Computed values

Q: What does r²SCAN give for CuHf2S4 (Fd-3m)?
A: The net magnetization is 0.00 Bohr magnetons per atom.

Q: What does perturbation theory (r2SCAN) give for Ge2SeS (Pmc21) (temperature: 900, bands: hse06, carriers: electrons, doping: 19)?
A: The high-frequency dielectric constant used as input to AMSET is 10.4.

Q: What does Boltzmann equation in r2SCAN give for Ni2Ti2GeSi (P-4m2) (temperature: 300)?
A: The lattice thermal conductivity (κxx + κyy + κzz)/3 at 300 K in r2SCAN is 25.0 W/m·K, the lattice thermal conductivity along the least conductive direction at 300 K (BTE, r2SCAN) is 24.13 W/m·K, the highest-to-lowest directional ratio of lattice thermal conductivity κl at 300 K obtained by solving the BTE with r2SCAN force constants is 1.05, the average phonon broadening relative to mode frequency at 300 K from the BTE with the r2SCAN functional is 0.31 % and the off-diagonal share of the lattice thermal conductivity at 300 K from r2SCAN Boltzmann transport is 0.37 %.

Q: What does r²SCAN give for the (150) surface of ZnCr2N3 (Immm)?
A: The surface energy per unit area is 1.12 J/m2.

Task: estimate the r²SCAN result for MgBiSbO6 (P42nm).
Answer: cell volume per atom 12.0 Å³ per atom

Task: estimate the Boltzmann equation in PET-OMat, on a structure that the potential relaxed and DFT didn't result for Hf7CeO16 (P1) (temperature: 300).
Answer: off-diagonal fraction κOD/κL at 300 K (phonon Boltzmann transport, MLFF) 15.96 %, relative contribution of four-phonon processes to the scattering of heat-carrying modes at 300 K, from the Boltzmann transport equation with a machine-learned potential 3.6 %, mean free path above which phonons carry half of the heat at 300 K (Boltzmann transport, machine-learned potential) 26.8 nm, phonon thermal conductivity along a at 300 K from the BTE with MLIP force constants 4.25 W/m·K, lattice thermal conductivity κb at 300 K from BTE calculations with an ML potential 4.63 W/m·K and lattice thermal conductivity κL in the c direction at 300 K from the phonon BTE with a machine learning interatomic potential 4.40 W/m·K

Task: estimate the r²SCAN result for Fe3Mg2Si3N8 (P-4).
Answer: crystal density 4.01 g cm⁻³, formation energy ΔEcp relative to the most competing phases 83 meV atom⁻¹, energy of cohesion 5.20 eV/atom and density of states at the Fermi level 0.46 per eV per atom

Task: estimate the GGA-PBEsol result for Al3B8 (Fmmm).
Answer: G-modulus 120 GPa and E 295 GPa

Task: estimate the r2SCAN with the gap of HSE06, with independent particles result for LaYB2O6 (Pmn21).
Answer: maximum principal long-wavelength index of refraction 1.85 and E0 (Wemple-DiDomenico model) 11.8 eV

Q: What does r²SCAN give for Al2PtNiSi2 (P-4m2)?
A: The bulk modulus B0 is 159 GPa.

In experiments on AlGaCu2Te4 (alloy, I-42d), the band gap is 1.42 eV (nanostructure).
Task: estimate the HSE result for AlGaCu2Te4 (I-4).
Answer: theoretical Eg (direct) 1.70 eV

Task: estimate the HSE06+D3 result for InCuSi2P4 (I-42m).
Answer: theoretical Eg (direct) 1.17 eV and crystal density 3.94 g cm⁻³

Task: estimate the r²SCAN result for InNb2Ta2 (I4/mmm).
Answer: logarithmic average phonon frequency ω_log in r2SCAN 13.7 meV, λL (clean limit, r2SCAN) 65 nm, ξ_clean (r²SCAN) 172 nm, superconducting gap variation over the Fermi surface (r2SCAN) 70 % and λ⟨ω²⟩ (r2SCAN) 148 meV²

Q: What does strained cells' stresses (r2SCAN+rVV10) give for AuZnCuSiTe4 (I-4)?
A: The longitudinal elastic constant cl (input to AMSET) is 93 GPa.

Q: What does HSE give for SeO2 (Pna21)?
A: The theoretical band-gap energy is 4.23 eV.

Task: estimate the r²SCAN result for ZnMg2F6 (Pnnm).
Answer: G-modulus 48 GPa and E 126 GPa

Q: What does perturbation theory (r2SCAN) give for LuAgMgTe3 (P63mc) (temperature: 600, bands: hse06, carriers: electrons, doping: 19)?
A: The high-frequency dielectric constant used as input to AMSET is 7.2.

Q: What does r²SCAN give for Al5S8H (P1)?
A: The cell volume per atom is 22.5 Å³ per atom.

As measured, GeO2 (P42/mnm) has a thermal conductivity of 52.9 W/(m K) (film, 1100 nm, along c, 300 K, time-domain thermoreflectance).
Task: estimate the r²SCAN result for argutite (GeO2) (temperature: 300).
Answer: κph ∥ c (300 K, BTE, r2SCAN) 62.25 W/m·K

As measured, Bi2PbTe4 (R-3m) has a formation enthalpy of -168.5 kJ/mol (298 K).
Q: What does r2SCAN+rVV10 give for rucklidgeite (Bi2PbTe4) (R-3m)?
A: The formation energy per atom is -0.33 eV/atom.

Q: What does r2SCAN+D4 give for AgTe2 (P-3m1) (wavelength: 633, thickness: 10)?
A: The lowest of the three principal plasma energies is 6.47 eV, the principal plasma energy ratio ħω_p,mid/ħω_p,max is 0.84, the reflectivity at 633 nm is 85 %, the −ε1/ε2 at 633 nm is 2.09, the L* value is 94 and the a* is -1.

Task: estimate the r²SCAN result for the NbZrYB6(10-13) surface (P6mm).
Answer: surface energy per unit area 2.58 J/m2

Q: What does r2SCAN's bands fitted to HSE06's (with spin-orbit coupling) give for TaCuAg2Te4 (P-42m) (temperature: 600, bands: hse06, carriers: electrons, doping: 19)?
A: The SOC-included HSE06 gap of the input bands is 1.70 eV.

Q: What does r2SCAN+rVV10 give for the (110) surface of Cu5GaTe4 (I-42m) (remark: perhaps lowered by a distortion)?
A: The surface energy per unit area is 0.30 J/m2.

Task: estimate the PBEsol, of the electrons alone, at long wavelengths result for AlGa3La2N6 (P1).
Answer: refractive index n 2.596 and Δn 0.102

Q: What does a photodiode's simulation (drift-diffusion, with HSE06's gap and AMSET on r2SCAN's bands) give for SnSiO4 (P-1) (wavelength: 248, thickness: 2000, diameter: 80, bias: 5, gap: HSE06, bands: semilocal)?
A: The photodiode f_3dB is 4.58 GHz, the photodiode quantum efficiency (QE) at 248 nm is 100 %, the bandwidth-efficiency product (BEP) is 4.58 GHz and the saturation current density J_sat is 297.8 A/cm².

Task: estimate the MPB, on r2SCAN with the gap of HSE06 result for GaCuGeSiAs2P2 (P1).
Answer: minimum pitch between two waveguides at 1550 nm 957 nm

When BiTe (P-3m1) is measured, the formation enthalpy is -34 kJ/mol (298 K, EMF of concentration cells).
Task: estimate the r2SCAN+rVV10 result for BiTe (Fm-3m).
Answer: formation energy per atom -0.07 eV/atom

Q: What does strained cells' stresses (r2SCAN+rVV10) give for Te2Se (C2) (temperature: 900, bands: hse06, carriers: electrons, doping: 19)?
A: The longitudinal elastic constant cl (input to AMSET) is 43 GPa.

Task: estimate the r²SCAN result for Nb2TaHfC3N (P4/mmm).
Answer: cell volume per atom 11.3 Å³ per atom

Task: estimate the HSE result for NiWLi6As4 (I222).
Answer: theoretical band-gap energy 0.91 eV

Q: What does r2SCAN+rVV10 give for Zr4Mg3N7 (Cmmm)?
A: The G-modulus is 158 GPa and the E is 381 GPa.